Relaxed structures from a DFT study of Bi on Zr's site in Pb2ZrTiO6 (R3m)

They can include metastable forms and reference structures, such as a clean host or a free molecule. Learned potentials proposed many of the starting structures, and made any amorphous part.

A periodic cell (1 Bi, 78 O, 26 Pb, 13 Ti and 12 Zr atoms, charge -1), relaxed in r2SCAN:
130
Lattice="11.4679 -3.3105 4.7477 8.6009 1.6552 -9.4954 2.867 8.2762 9.4954" pbc="T T T"
O 9.845 2.557 -7.642
Ti 8.567 1.664 -6.242
O 12.954 0.696 -5.312
O 7.221 0.759 -5.276
O 10.095 0.951 -5.33
O 8.487 3.332 -5.321
Pb 11.478 3.317 -4.807
Zr 11.431 0.01 -3.868
Zr 17.198 -0.014 -3.852
Zr 8.606 4.978 -3.875
O 12.922 -0.896 -2.857
O 15.605 -0.765 -2.865
O 5.822 1.774 -2.862
O 11.66 1.792 -2.937
O 17.339 1.763 -2.887
O 10.075 4.028 -2.889
O 6.997 4.235 -2.908
O 12.744 4.244 -2.871
O 18.63 -0.987 -2.831
Pb 14.255 1.604 -2.456
Pb 8.573 1.688 -2.432
Pb 11.496 6.582 -2.441
Ti 14.323 -1.666 -1.5
Ti 5.698 3.324 -1.493
Ti 11.496 3.34 -1.519
Ti 17.178 3.313 -1.474
O 10.159 2.358 -0.714
O 7.221 2.641 -0.667
O 2.745 0.004 -0.572
O 8.337 -0.046 -0.65
O 14.213 0 -0.556
O 12.989 2.59 -0.592
O 18.69 2.595 -0.579
O 12.935 7.365 -0.556
O 4.395 2.409 -0.478
O 15.847 2.377 -0.542
O 11.384 4.971 -0.547
O 17.079 4.952 -0.549
O 10.037 7.506 -0.548
Pb 5.73 0.019 -0.051
Pb 14.309 4.978 -0.05
Pb 11.528 -0.104 -0.012
Pb 17.21 0.021 -0.026
Pb 8.535 5.046 -0.008
Zr 2.862 1.68 0.891
Bi 8.655 1.655 0.924
Zr 14.332 1.654 0.873
Zr 17.185 6.627 0.879
Zr 11.453 6.66 0.884
O 11.774 -1.654 1.919
O 10.137 0.323 1.94
O 4.188 0.587 1.946
O 15.787 0.711 1.908
O 12.76 0.891 1.889
O 6.767 0.958 1.882
O 2.963 3.423 1.909
O 14.366 3.413 1.863
O 20.144 3.424 1.879
O 8.457 3.63 1.936
O 12.885 5.617 1.884
O 18.655 5.663 1.872
O 15.602 5.833 1.884
O 7.199 5.87 1.917
O 9.903 5.876 1.912
O 11.563 8.387 1.903
Pb 8.597 -1.721 2.312
Pb 14.248 -1.67 2.305
Pb 5.842 3.305 2.298
Pb 17.225 3.297 2.302
Pb 11.653 3.408 2.303
Pb 8.564 8.234 2.31
Pb 14.341 8.392 2.295
Ti 14.356 5.017 3.245
Ti 5.727 0.008 3.257
Ti 11.457 -0.002 3.281
Ti 8.622 4.991 3.275
Ti 20.061 4.962 3.255
O 7.236 -0.721 4.173
O 13.011 -0.735 4.186
O 11.351 1.637 4.202
O 5.593 1.663 4.21
O 17.123 1.685 4.205
O 12.932 4.036 4.152
O 18.648 4.075 4.164
O 7.166 4.16 4.234
O 15.787 4.226 4.165
O 4.314 4.266 4.235
O 10.078 4.263 4.208
O 14.226 6.607 4.216
O 19.955 6.615 4.196
O 8.504 6.686 4.191
O 10.158 -1.008 4.26
Pb 11.461 -3.254 4.709
Pb 14.316 1.652 4.717
Pb 5.773 6.559 4.701
Pb 11.414 6.637 4.713
Pb 17.167 6.678 4.711
Pb 8.601 1.639 4.782
Zr 5.738 3.313 5.629
Zr 11.462 3.313 5.622
Zr 17.16 3.346 5.626
Zr 8.575 8.293 5.641
O 7.194 2.324 6.628
O 12.923 2.35 6.612
O 9.88 2.553 6.62
O 15.601 2.561 6.638
O 11.608 5.061 6.624
O 17.226 5.124 6.608
O 4.333 7.248 6.614
O 10.021 7.244 6.593
O 7.025 7.463 6.636
O 12.736 7.519 6.647
O 5.833 5.047 6.663
Pb 8.588 4.993 7.05
Pb 11.46 0.015 7.05
Pb 14.325 4.941 7.059
Ti 14.342 1.648 8.006
Ti 5.722 6.621 8.001
Ti 11.455 6.598 7.993
O 12.926 0.782 8.926
O 14.206 3.336 8.908
O 10.058 5.658 8.911
O 15.782 5.734 8.919
O 7.194 5.871 8.944
O 18.653 5.873 8.927
O 12.927 5.91 8.985
Pb 11.437 3.305 9.45
Zr 14.339 4.917 10.38
O 12.75 4.195 11.399
O 8.723 6.715 11.375

A periodic cell (1 Bi, 36 O, 12 Pb, 6 Ti and 5 Zr atoms, charge -1), relaxed in r2SCAN with forces of up to 0.20 eV/Å left:
60
Lattice="5.7339 -6.621 -4.7477 -2.867 8.2762 -4.7477 5.7339 6.621 4.7477" pbc="T T T"
O 4.098 2.261 -7.567
Ti 2.871 1.655 -6.224
O 5.759 -1.646 -5.295
O 4.275 0.789 -5.266
O 2.857 3.315 -5.302
O 1.441 5.783 -5.297
O 7.188 5.834 -5.278
O 4.269 5.851 -5.281
Pb 0.009 3.334 -4.772
Pb 2.927 8.243 -4.753
Pb 5.735 3.287 -4.726
Pb 8.55 8.249 -4.745
Zr 5.718 -0.012 -3.863
Zr 2.881 4.957 -3.852
Zr 8.594 4.96 -3.845
O 4.24 -0.982 -2.877
O 5.75 1.754 -2.914
O 7.081 4.047 -2.883
O 1.335 4.126 -2.874
O 4.4 4.053 -2.902
O 7.249 -0.758 -2.799
O 2.961 6.655 -2.814
O 8.498 6.665 -2.811
O 1.624 8.851 -2.806
O 4.264 9.014 -2.823
O 7.203 9.025 -2.826
Pb 5.703 -3.25 -2.394
Pb 8.578 1.563 -2.432
Pb 2.886 1.718 -2.411
Pb 0.036 6.606 -2.409
Pb 5.725 6.697 -2.429
Ti 2.876 -1.663 -1.504
Ti 8.608 -1.662 -1.477
Ti -0.034 3.317 -1.504
Ti 5.768 3.335 -1.498
Ti 2.875 8.294 -1.48
O 2.871 -0.032 -0.685
O 1.388 2.473 -0.687
O 4.356 2.465 -0.693
O 8.598 0.04 -0.525
O 7.162 2.483 -0.533
O 10.036 2.505 -0.517
O 5.732 4.958 -0.54
O 1.474 7.385 -0.515
O 4.307 7.395 -0.532
O 7.148 7.436 -0.525
O 2.887 9.929 -0.542
O 4.288 12.411 -0.541
Pb 8.583 4.984 -0.055
Pb 2.878 5.097 -0.032
Bi 2.875 1.677 0.912
Zr 8.607 1.66 0.876
Zr 5.745 6.649 0.882
O 8.561 3.385 1.916
O 2.82 3.621 1.946
O 7.219 5.662 1.872
O 4.213 5.845 1.932
O 5.698 8.412 1.853
O 4.392 10.751 1.9
Pb 5.825 3.403 2.351

A periodic cell (1 Bi, 78 O, 26 Pb, 13 Ti and 12 Zr atoms, charge -1), relaxed in r2SCAN:
130
Lattice="11.4679 -3.3105 4.7477 8.6009 1.6552 -9.4954 2.867 8.2762 9.4954" pbc="T T T"
O 9.938 2.482 -7.623
Ti 8.599 1.647 -6.243
O 7.184 0.847 -5.295
O 12.894 0.808 -5.309
O 15.76 0.8 -5.288
O 10.046 0.855 -5.321
O 8.606 3.337 -5.323
Pb 11.48 3.323 -4.801
Zr 11.45 0.021 -3.882
Zr 17.202 -0.017 -3.852
Zr 8.616 4.978 -3.888
O 12.977 -0.831 -2.87
O 15.662 -0.849 -2.857
O 5.725 1.796 -2.907
O 11.522 1.785 -2.913
O 17.227 1.766 -2.891
O 10.162 4.146 -2.906
O 12.833 4.12 -2.889
O 7.07 4.153 -2.899
O 18.729 -0.841 -2.843
Pb 14.289 1.627 -2.45
Pb 8.591 1.675 -2.428
Pb 11.469 6.612 -2.433
Ti 14.346 -1.659 -1.507
Ti 5.7 3.324 -1.516
Ti 11.5 3.346 -1.528
Ti 17.202 3.315 -1.496
O 8.586 -0.021 -0.689
O 7.134 2.5 -0.69
O 10.081 2.511 -0.708
O 2.862 0.001 -0.571
O 14.321 0.009 -0.572
O 4.299 2.512 -0.553
O 12.933 2.506 -0.59
O 15.782 2.492 -0.574
O 18.649 2.502 -0.589
O 11.491 4.993 -0.563
O 17.21 4.966 -0.585
O 10.031 7.442 -0.582
O 12.913 7.451 -0.569
Pb 14.301 4.96 -0.057
Pb 5.719 -0.053 -0.021
Pb 11.499 -0.08 -0.018
Pb 17.219 0.014 -0.037
Pb 8.587 5.062 -0.007
Zr 2.879 1.668 0.874
Bi 8.623 1.695 0.923
Zr 14.332 1.657 0.859
Zr 17.194 6.593 0.875
Zr 11.483 6.676 0.873
O 15.653 5.697 1.848
O 11.647 -1.641 1.919
O 10.202 0.482 1.909
O 6.982 0.563 1.889
O 4.337 0.73 1.901
O 12.853 0.767 1.894
O 15.866 0.828 1.865
O 2.92 3.417 1.882
O 14.246 3.404 1.867
O 20.071 3.428 1.857
O 8.517 3.667 1.922
O 12.947 5.713 1.877
O 18.725 5.745 1.874
O 7.26 5.929 1.906
O 9.956 5.867 1.906
O 11.473 8.42 1.876
Pb 8.614 -1.614 2.328
Pb 14.245 -1.642 2.302
Pb 17.249 3.259 2.301
Pb 5.676 3.423 2.324
Pb 11.622 3.421 2.307
Pb 8.601 8.192 2.3
Pb 14.433 8.352 2.293
Ti 14.369 4.997 3.234
Ti 20.073 4.988 3.243
Ti 5.75 0.023 3.263
Ti 11.473 0.017 3.267
Ti 8.622 4.982 3.278
O 10.076 -0.882 4.224
O 12.937 -0.83 4.198
O 5.741 1.678 4.169
O 11.47 1.667 4.175
O 17.218 1.682 4.187
O 12.894 4.147 4.161
O 15.753 4.127 4.156
O 18.64 4.138 4.156
O 4.31 4.157 4.174
O 7.139 4.235 4.21
O 10.056 4.202 4.217
O 14.364 6.621 4.17
O 20.071 6.614 4.201
O 8.601 6.697 4.184
Pb 11.477 -3.236 4.716
Pb 14.359 1.648 4.7
Pb 5.788 6.607 4.7
Pb 11.443 6.618 4.712
Pb 17.186 6.704 4.703
Pb 8.622 1.648 4.767
Zr 5.752 3.326 5.622
Zr 11.485 3.309 5.625
Zr 17.189 3.362 5.609
Zr 8.599 8.299 5.628
O 7.278 2.431 6.597
O 9.957 2.431 6.6
O 13.023 2.436 6.6
O 15.724 2.412 6.623
O 11.496 5.046 6.64
O 5.759 5.055 6.646
O 17.148 5.118 6.602
O 4.407 7.355 6.61
O 7.1 7.383 6.626
O 10.099 7.353 6.601
O 12.828 7.365 6.604
Pb 11.461 -0.041 7.05
Pb 8.595 5.01 7.056
Pb 14.333 5.027 7.058
Ti 14.321 1.677 7.983
Ti 5.733 6.627 7.988
Ti 11.468 6.601 7.985
O 12.904 0.849 8.904
O 14.333 3.321 8.905
O 7.175 5.794 8.923
O 10.023 5.798 8.947
O 15.753 5.809 8.912
O 18.613 5.794 8.928
O 12.919 5.82 8.957
Pb 11.461 3.319 9.461
Zr 14.352 4.93 10.373
O 12.815 4.099 11.374
O 8.476 6.641 11.411

A periodic cell (1 Bi, 36 O, 12 Pb, 6 Ti and 5 Zr atoms, charge +1), relaxed in HSE06 with forces of up to 0.14 eV/Å left:
60
Lattice="5.7339 -6.621 -4.7477 -2.867 8.2762 -4.7477 5.7339 6.621 4.7477" pbc="T T T"
O 4.194 2.462 -7.688
Ti 2.834 1.632 -6.214
O 5.731 -1.667 -5.325
O 4.289 0.833 -5.325
O 2.855 3.299 -5.327
O 1.422 5.81 -5.312
O 4.308 5.791 -5.329
O 7.155 5.795 -5.311
Pb 5.729 3.303 -4.754
Pb 2.906 8.257 -4.759
Pb 8.565 8.254 -4.759
Pb 2.877 -1.637 -4.742
Pb 0.014 3.312 -4.743
Zr 5.739 -0.004 -3.854
Zr 2.87 4.966 -3.86
Zr 8.601 4.964 -3.856
O 4.207 -0.875 -2.875
O 7.253 -0.879 -2.864
O 5.734 1.753 -2.881
O 1.349 4.088 -2.877
O 4.381 4.078 -2.88
O 7.083 4.079 -2.853
O 2.887 6.721 -2.873
O 8.6 6.716 -2.869
O 7.231 9.024 -2.862
O 1.515 9.052 -2.935
O 4.219 9.051 -2.86
Pb 2.881 1.678 -2.494
Pb 5.774 -3.309 -2.414
Pb 8.595 1.681 -2.412
Pb 0.01 6.605 -2.404
Pb 5.722 6.622 -2.42
Ti 2.877 -1.688 -1.492
Ti 8.605 -1.624 -1.464
Ti -0.03 3.315 -1.496
Ti 5.767 3.33 -1.494
Ti 2.899 8.264 -1.46
O 2.857 0.029 -0.592
O 1.454 2.475 -0.594
O 4.275 2.469 -0.595
O 7.151 2.485 -0.561
O 10.048 2.477 -0.557
O 5.719 4.956 -0.573
O 1.449 7.439 -0.576
O 4.288 7.452 -0.553
O 2.861 9.919 -0.565
O 4.312 12.41 -0.557
O 8.592 -0.017 -0.548
O 7.183 7.442 -0.545
Pb 2.864 5.005 -0.021
Bi 2.867 1.651 0.783
Zr 8.604 1.664 0.909
Zr 5.731 6.606 0.915
O 2.855 3.403 1.809
O 8.595 3.409 1.905
O 4.205 5.735 1.887
O 7.24 5.727 1.884
O 5.732 8.371 1.877
O 4.375 10.695 1.899
Pb 5.75 3.319 2.346

A periodic cell (1 Bi, 36 O, 12 Pb, 6 Ti and 5 Zr atoms, charge -1), relaxed in HSE06 with forces of up to 0.12 eV/Å left:
60
Lattice="5.7339 -6.621 -4.7477 -2.867 8.2762 -4.7477 5.7339 6.621 4.7477" pbc="T T T"
O 3.947 2.485 -7.546
Ti 2.885 1.641 -6.214
O 5.607 -1.642 -5.34
O 4.302 0.899 -5.273
O 2.684 3.29 -5.296
O 4.341 5.737 -5.301
O 1.471 5.842 -5.347
O 7.234 5.94 -5.296
Pb 0.006 3.332 -4.788
Pb 5.748 3.274 -4.719
Pb 2.87 8.238 -4.726
Pb 8.495 8.248 -4.715
Zr 5.731 -0.028 -3.874
Zr 2.878 4.947 -3.882
Zr 8.589 4.967 -3.868
O 4.165 -0.854 -2.908
O 5.874 1.745 -2.941
O 4.315 3.95 -2.909
O 7.007 4.171 -2.913
O 1.239 4.258 -2.921
O 3.002 6.656 -2.871
O 7.094 8.904 -2.872
O 4.168 9.104 -2.864
O 7.187 -0.934 -2.845
O 8.657 6.683 -2.848
O 1.556 8.795 -2.804
Pb 5.597 -3.318 -2.415
Pb 8.621 1.588 -2.446
Pb 2.916 1.694 -2.404
Pb 0.076 6.525 -2.419
Pb 5.724 6.699 -2.43
Ti 2.849 -1.674 -1.526
Ti 8.571 -1.679 -1.484
Ti -0.039 3.303 -1.525
Ti 5.767 3.33 -1.502
Ti 2.849 8.292 -1.48
O 2.764 -0.086 -0.691
O 4.439 2.359 -0.707
O 1.44 2.626 -0.735
O 8.502 0.033 -0.581
O 10.085 2.4 -0.563
O 7.216 2.579 -0.575
O 5.62 4.936 -0.554
O 7.189 7.323 -0.567
O 4.347 7.473 -0.582
O 4.334 12.291 -0.589
O 1.508 7.293 -0.548
O 2.758 9.889 -0.538
Pb 8.599 4.979 -0.049
Pb 2.909 5.068 0.001
Zr 8.557 1.641 0.85
Bi 2.839 1.662 0.942
Zr 5.751 6.65 0.856
O 7.16 5.562 1.843
O 5.806 8.41 1.824
O 8.738 3.376 1.852
O 3.072 3.596 1.949
O 4.16 5.942 1.877
O 4.312 10.639 1.863
Pb 5.742 3.424 2.338

A periodic cell (1 Bi, 36 O, 12 Pb, 6 Ti and 5 Zr atoms, net moment 1 μB), relaxed in HSE06:
60
Lattice="5.7339 -6.621 -4.7477 -2.867 8.2762 -4.7477 5.7339 6.621 4.7477" pbc="T T T"
O 4.031 2.495 -7.616
Ti 2.87 1.623 -6.22
O 5.67 -1.658 -5.334
O 4.291 0.87 -5.303
O 2.758 3.298 -5.322
O 1.439 5.816 -5.335
O 4.32 5.759 -5.318
O 7.193 5.862 -5.315
Pb 0.015 3.328 -4.762
Pb 5.751 3.278 -4.734
Pb 2.87 8.24 -4.745
Pb 8.513 8.256 -4.741
Zr 5.73 -0.026 -3.869
Zr 2.879 4.946 -3.876
Zr 8.596 4.967 -3.863
O 4.174 -0.855 -2.895
O 7.227 -0.903 -2.86
O 5.81 1.743 -2.919
O 4.341 3.995 -2.895
O 7.037 4.125 -2.89
O 1.285 4.181 -2.901
O 2.921 6.68 -2.878
O 8.61 6.706 -2.865
O 1.53 8.897 -2.867
O 7.148 8.967 -2.874
O 4.185 9.062 -2.866
Pb 5.647 -3.351 -2.414
Pb 8.588 1.633 -2.431
Pb 2.911 1.684 -2.44
Pb 0.101 6.547 -2.414
Pb 5.737 6.68 -2.429
Ti 2.854 -1.68 -1.508
Ti 8.572 -1.658 -1.48
Ti -0.041 3.299 -1.509
Ti 5.758 3.334 -1.5
Ti 2.876 8.288 -1.473
O 4.359 2.412 -0.655
O 1.44 2.55 -0.662
O 2.808 -0.043 -0.643
O 8.544 -0.002 -0.573
O 10.062 2.433 -0.562
O 7.185 2.523 -0.581
O 5.669 4.947 -0.572
O 1.471 7.362 -0.571
O 7.183 7.385 -0.567
O 4.311 7.464 -0.575
O 2.794 9.899 -0.551
O 4.315 12.344 -0.577
Pb 2.881 5.032 -0.009
Pb 8.599 4.975 -0.017
Bi 2.844 1.651 0.881
Zr 8.561 1.65 0.872
Zr 5.739 6.635 0.879
O 5.775 8.391 1.847
O 8.673 3.392 1.87
O 2.986 3.509 1.876
O 7.188 5.63 1.858
O 4.19 5.83 1.875
O 4.334 10.658 1.88
Pb 5.718 3.414 2.341

A periodic cell (1 Bi, 36 O, 12 Pb, 6 Ti and 5 Zr atoms, charge +1), relaxed in DD-RSH-CAM with forces of up to 0.16 eV/Å left:
60
Lattice="5.7339 -6.621 -4.7477 -2.867 8.2762 -4.7477 5.7339 6.621 4.7477" pbc="T T T"
O 4.195 2.451 -7.694
Ti 2.829 1.628 -6.21
O 5.733 -1.669 -5.334
O 4.286 0.831 -5.332
O 2.86 3.293 -5.333
O 1.42 5.81 -5.321
O 4.311 5.793 -5.335
O 7.151 5.797 -5.32
Pb 2.876 -1.631 -4.722
Pb 0.014 3.313 -4.726
Pb 5.727 3.302 -4.746
Pb 2.904 8.259 -4.733
Pb 8.569 8.256 -4.736
Zr 5.739 -0.001 -3.85
Zr 2.87 4.965 -3.857
Zr 8.6 4.967 -3.857
O 4.21 -0.875 -2.885
O 7.251 -0.878 -2.87
O 5.734 1.753 -2.889
O 1.346 4.087 -2.886
O 4.384 4.08 -2.888
O 7.084 4.079 -2.863
O 2.887 6.719 -2.875
O 8.594 6.714 -2.874
O 1.521 9.049 -2.94
O 4.22 9.049 -2.86
O 7.235 9.028 -2.865
Pb 2.88 1.677 -2.483
Pb 5.781 -3.316 -2.386
Pb 8.594 1.682 -2.39
Pb 0.012 6.625 -2.38
Pb 5.721 6.62 -2.395
Ti 2.878 -1.694 -1.498
Ti 8.603 -1.615 -1.461
Ti -0.034 3.32 -1.5
Ti 5.771 3.332 -1.502
Ti 2.905 8.26 -1.454
O 2.86 0.029 -0.606
O 8.594 -0.012 -0.555
O 1.454 2.474 -0.605
O 4.274 2.467 -0.61
O 7.151 2.486 -0.571
O 10.047 2.481 -0.566
O 5.721 4.951 -0.58
O 1.449 7.444 -0.583
O 4.292 7.447 -0.558
O 7.177 7.44 -0.553
O 2.862 9.916 -0.572
O 4.313 12.414 -0.569
Pb 2.863 5.002 0.005
Bi 2.869 1.648 0.786
Zr 8.604 1.661 0.918
Zr 5.73 6.607 0.923
O 2.854 3.405 1.802
O 8.594 3.41 1.894
O 4.206 5.734 1.887
O 7.242 5.728 1.876
O 5.729 8.372 1.871
O 4.375 10.698 1.889
Pb 5.736 3.311 2.37

A periodic cell (1 Bi, 36 O, 12 Pb, 6 Ti and 5 Zr atoms, charge -1), relaxed in DD-RSH-CAM with forces of up to 0.10 eV/Å left:
60
Lattice="5.7339 -6.621 -4.7477 -2.867 8.2762 -4.7477 5.7339 6.621 4.7477" pbc="T T T"
O 4.008 2.384 -7.541
Ti 2.894 1.631 -6.21
O 5.687 -1.645 -5.353
O 1.43 5.769 -5.365
O 4.269 0.83 -5.279
O 2.766 3.289 -5.314
O 4.295 5.8 -5.311
O 7.198 5.881 -5.31
Pb 0.004 3.349 -4.763
Pb 5.748 3.264 -4.693
Pb 2.852 8.235 -4.694
Pb 8.492 8.243 -4.679
Zr 5.731 -0.03 -3.868
Zr 2.88 4.941 -3.877
Zr 8.59 4.964 -3.858
O 4.217 -0.944 -2.923
O 7.244 -0.851 -2.855
O 5.787 1.74 -2.944
O 4.368 4.025 -2.924
O 7.051 4.089 -2.92
O 1.277 4.187 -2.928
O 2.887 6.656 -2.882
O 8.558 6.681 -2.851
O 4.222 9.01 -2.868
O 7.143 8.983 -2.886
O 1.612 8.9 -2.802
Pb 5.579 -3.335 -2.394
Pb 8.62 1.578 -2.413
Pb 2.92 1.699 -2.351
Pb 0.105 6.512 -2.391
Pb 5.724 6.708 -2.4
Ti 2.851 -1.674 -1.542
Ti 8.556 -1.679 -1.482
Ti -0.042 3.301 -1.534
Ti 5.769 3.34 -1.503
Ti 2.851 8.303 -1.476
O 2.875 -0.089 -0.716
O 1.385 2.545 -0.744
O 4.39 2.456 -0.716
O 8.577 0.03 -0.596
O 7.178 2.513 -0.587
O 10.041 2.466 -0.586
O 5.7 4.949 -0.58
O 1.473 7.359 -0.564
O 4.306 7.415 -0.594
O 7.148 7.397 -0.585
O 2.828 9.899 -0.553
O 4.299 12.362 -0.603
Pb 8.607 4.956 -0.028
Pb 2.914 5.074 0.034
Zr 8.552 1.641 0.852
Zr 5.756 6.659 0.858
Bi 2.834 1.663 0.967
O 8.655 3.373 1.843
O 7.206 5.631 1.832
O 5.711 8.417 1.81
O 4.213 5.859 1.867
O 4.359 10.72 1.851
O 2.962 3.588 1.959
Pb 5.717 3.454 2.365

A periodic cell (1 Bi, 36 O, 12 Pb, 6 Ti and 5 Zr atoms, net moment 1 μB), relaxed in DD-RSH-CAM:
60
Lattice="5.7339 -6.621 -4.7477 -2.867 8.2762 -4.7477 5.7339 6.621 4.7477" pbc="T T T"
O 4.065 2.428 -7.616
Pb 2.777 4.919 -7.135
Ti 2.869 1.619 -6.219
O 1.417 5.772 -5.351
O 5.717 -1.659 -5.348
O 4.267 0.828 -5.312
O 2.805 3.294 -5.334
O 4.295 5.801 -5.327
O 7.169 5.831 -5.325
Pb 2.866 -1.648 -4.744
Pb 0.018 3.332 -4.741
Pb 5.75 3.272 -4.715
Pb 2.864 8.241 -4.722
Pb 8.508 8.255 -4.717
Zr 5.73 -0.026 -3.866
Zr 2.883 4.944 -3.873
Zr 8.596 4.964 -3.859
O 4.204 -0.909 -2.904
O 7.257 -0.857 -2.868
O 5.755 1.74 -2.923
O 4.373 4.041 -2.905
O 1.313 4.134 -2.908
O 7.066 4.074 -2.897
O 2.862 6.68 -2.886
O 8.553 6.705 -2.872
O 1.568 8.957 -2.87
O 4.211 9.012 -2.869
O 7.175 9.015 -2.886
Pb 8.592 1.629 -2.403
Pb 2.912 1.688 -2.406
Pb 0.104 6.551 -2.388
Pb 5.735 6.684 -2.403
Ti 2.854 -1.681 -1.514
Ti 8.566 -1.656 -1.479
Ti -0.041 3.3 -1.514
Ti 5.761 3.337 -1.502
Ti 2.878 8.29 -1.471
O 2.873 -0.046 -0.657
O 1.408 2.501 -0.67
O 4.331 2.469 -0.663
O 8.585 0.002 -0.585
O 7.16 2.488 -0.59
O 10.036 2.474 -0.58
O 5.715 4.95 -0.588
O 1.452 7.402 -0.58
O 4.29 7.43 -0.582
O 7.157 7.424 -0.578
O 2.839 9.9 -0.562
O 4.293 12.386 -0.59
Pb 2.887 5.033 0.016
Bi 2.841 1.651 0.893
Zr 8.556 1.652 0.876
Zr 5.744 6.638 0.882
O 5.72 8.391 1.843
O 8.62 3.394 1.863
O 2.917 3.51 1.88
O 7.219 5.674 1.851
O 4.218 5.781 1.865
O 4.367 10.705 1.869
Pb 5.707 3.421 2.368

A periodic cell (36 O, 12 Pb, 6 Ti and 6 Zr atoms), relaxed in HSE06 with forces of up to 0.11 eV/Å left:
60
Lattice="5.7339 -6.621 -4.7477 -2.867 8.2762 -4.7477 5.7339 6.621 4.7477" pbc="T T T"
O 4.171 2.487 -7.62
Ti 2.881 1.65 -6.233
O 5.697 -1.651 -5.33
O 4.291 0.862 -5.313
O 2.814 3.313 -5.333
O 1.421 5.818 -5.323
O 4.311 5.771 -5.315
O 7.167 5.825 -5.327
Pb 5.746 3.306 -4.752
Pb 2.87 -1.649 -4.738
Pb -0.014 3.338 -4.742
Zr 5.732 -0.007 -3.863
Zr 2.865 4.967 -3.867
Zr 8.594 4.969 -3.858
O 7.238 -0.892 -2.878
O 4.189 -0.839 -2.878
O 5.763 1.75 -2.887
O 4.334 4.028 -2.876
O 1.318 4.126 -2.888
O 7.049 4.12 -2.882
O 2.845 6.712 -2.877
O 8.606 6.73 -2.888
O 1.481 9.034 -2.877
O 7.201 9.02 -2.881
O 4.193 9.053 -2.88
Pb 5.68 -3.342 -2.416
Pb 8.591 1.636 -2.412
Pb 2.912 1.716 -2.418
Pb 0.055 6.604 -2.417
Pb 5.764 6.679 -2.404
Ti 8.576 -1.659 -1.484
Ti 2.851 -1.636 -1.476
Ti -0.004 3.3 -1.48
Ti 5.736 3.328 -1.486
Ti 2.863 8.29 -1.482
O 2.83 -0.007 -0.564
O 8.576 0.002 -0.589
O 1.435 2.52 -0.575
O 4.313 2.45 -0.58
O 7.169 2.503 -0.583
O 10.051 2.466 -0.567
O 5.689 4.955 -0.574
O 1.441 7.431 -0.573
O 7.168 7.424 -0.584
O 4.287 7.467 -0.577
O 2.82 9.934 -0.575
O 4.307 12.394 -0.575
Pb 5.698 0.013 0.003
Pb 11.439 0.005 -0.001
Pb 2.879 4.984 0.002
Zr 2.851 1.66 0.886
Zr 8.576 1.661 0.882
Zr 5.74 6.634 0.888
O 2.902 3.415 1.87
O 8.642 3.405 1.859
O 7.216 5.698 1.871
O 4.208 5.768 1.866
O 5.744 8.382 1.868
O 4.356 10.694 1.866
Pb 5.696 3.368 2.334

A periodic cell (36 O, 12 Pb, 6 Ti and 6 Zr atoms), relaxed in DD-RSH-CAM with forces of up to 0.17 eV/Å left:
60
Lattice="5.7339 -6.621 -4.7477 -2.867 8.2762 -4.7477 5.7339 6.621 4.7477" pbc="T T T"
O 4.188 2.459 -7.63
Ti 2.902 1.649 -6.242
O 2.833 3.31 -5.353
O 5.723 -1.656 -5.341
O 4.276 0.85 -5.317
O 1.417 5.804 -5.345
O 4.316 5.802 -5.326
O 7.163 5.82 -5.343
Pb 2.877 -1.645 -4.73
Pb 5.759 3.294 -4.717
Pb 0.01 3.356 -4.729
Pb 2.826 8.287 -4.729
Pb 8.583 8.288 -4.726
Zr 5.738 -0.008 -3.87
Zr 2.887 4.965 -3.876
Zr 8.598 4.968 -3.853
O 4.211 -0.868 -2.881
O 7.264 -0.869 -2.886
O 5.751 1.744 -2.893
O 4.357 4.048 -2.881
O 1.339 4.126 -2.89
O 7.064 4.106 -2.879
O 2.825 6.716 -2.902
O 8.59 6.731 -2.89
O 1.502 9.05 -2.881
O 4.21 9.028 -2.886
O 7.219 9.043 -2.904
Pb 5.639 -3.329 -2.412
Pb 8.59 1.612 -2.405
Pb 2.915 1.706 -2.373
Pb 0.095 6.562 -2.409
Pb 5.755 6.719 -2.399
Ti 8.571 -1.671 -1.498
Ti 2.857 -1.631 -1.493
Ti -0.007 3.296 -1.491
Ti 5.747 3.338 -1.485
Ti 2.865 8.31 -1.49
O 2.866 -0.004 -0.582
O 8.587 0.001 -0.606
O 1.433 2.502 -0.593
O 4.31 2.476 -0.59
O 7.154 2.501 -0.581
O 10.056 2.481 -0.581
O 5.716 4.953 -0.578
O 1.445 7.443 -0.59
O 7.176 7.442 -0.596
O 4.294 7.463 -0.59
O 2.844 9.918 -0.576
O 4.309 12.415 -0.587
Pb 2.895 4.984 0.008
Zr 2.855 1.669 0.894
Zr 8.572 1.664 0.87
Zr 5.752 6.65 0.873
O 4.229 5.762 1.847
O 2.898 3.426 1.861
O 8.637 3.405 1.862
O 7.232 5.713 1.866
O 5.739 8.392 1.866
O 4.379 10.72 1.869
Pb 5.709 3.414 2.352
